Calculated properties

HSE06 run on BaIrRh2In4 (space group R-3m), +1.5% (11-20) biaxial strain finished: cell volume per atom = 23.1 Å³/atom
r2SCAN run on Ba3FeTa2O9 (space group P-3m1), -1.5% (0001) biaxial strain finished: cell volume per atom = 13.4 Å³/atom
PBEsol run on TaW2 (space group Fd-3m) finished: cell volume per atom = 17.0 Å³/atom
HSE06+D3 run on BS (space group Fmm2) finished: cell volume per atom = 13.9 Å³/atom
PBEsol run on Co6Ga5Ge (space group Cmmm), ferromagnetic order finished: cell volume per atom = 11.7 Å³/atom
r2SCAN run on Al5N3PAs (space group Imm2) finished: cell volume per atom = 14.0 Å³/atom
PET-OMat-S (machine-learned potential) run on Nb4Co3Ni3Al2 (space group Pm) finished: cell volume per atom = 13.4 Å³/atom
SevenNet-0+D3(BJ) (machine-learned potential) run on CdInSbTe (space group R3m) finished: cell volume per atom = 35.1 Å³/atom
HSE06 run on Ca8Bi3AsO2 (space group Amm2) finished: cell volume per atom = 25.8 Å³/atom
PBEsol run on Pt8Sn (space group I4/mmm), -1.6% (110) biaxial strain finished: cell volume per atom = 15.3 Å³/atom
r2SCAN run on Ba2InGaO5 (space group Cm) finished: cell volume per atom = 16.2 Å³/atom
r²SCAN+D4 run on CsBe4As3 (space group P4/mmm) finished: cell volume per atom = 18.7 Å³/atom
PBEsol run on MgZnV2O6 (space group Amm2), spins parallel finished: cell volume per atom = 13.9 Å³/atom
LDA run on Mg2Cd2S3Se (space group Cmm2) finished: cell volume per atom = 23.6 Å³/atom
r2SCAN run on In3GaTeS3 (space group Pm), -0.5% (001) biaxial strain finished: cell volume per atom = 25.9 Å³/atom
PBEsol run on Ba2BiTaO6 (space group C2/m) finished: cell volume per atom = 15.6 Å³/atom
PBEsol run on SnS (space group P21/m), +1.5% biaxial strain in the (010) plane finished: cell volume per atom = 23.5 Å³/atom; vs measured: unstrained SnS (Pnma): volume = 24.54 Å³/atom (diffraction)
PBEsol+SOC run on CaLaSe2 (space group P4/mmm), +1.5% biaxial strain in the (001) plane finished: cell volume per atom = 27.1 Å³/atom
SevenNet-l3i5 (machine-learned potential) run on Sc3Y2Ga2N7 (space group R3m), +1.2% biaxial strain in the (0001) plane finished: cell volume per atom = 12.2 Å³/atom
PBEsol+D3(BJ) run on LaSO (space group Cmce) finished: cell volume per atom = 18.5 Å³/atom; vs measured: volume = 19.43 Å³/atom (diffraction)
LDA run on NaBa2O6Br (space group Fm-3m) finished: cell volume per atom = 13.2 Å³/atom
r²SCAN+D3(BJ) run on Ge2S3H2 (space group R-3), +1.5% (0001) biaxial strain finished: cell volume per atom = 20.6 Å³/atom
LDA run on In4GeP2Te (space group I-42m) finished: cell volume per atom = 28.1 Å³/atom
PET-MAD-S 1.6 (machine-learned potential) run on Ga2B3N5 (space group Cm) finished: cell volume per atom = 7.8 Å³/atom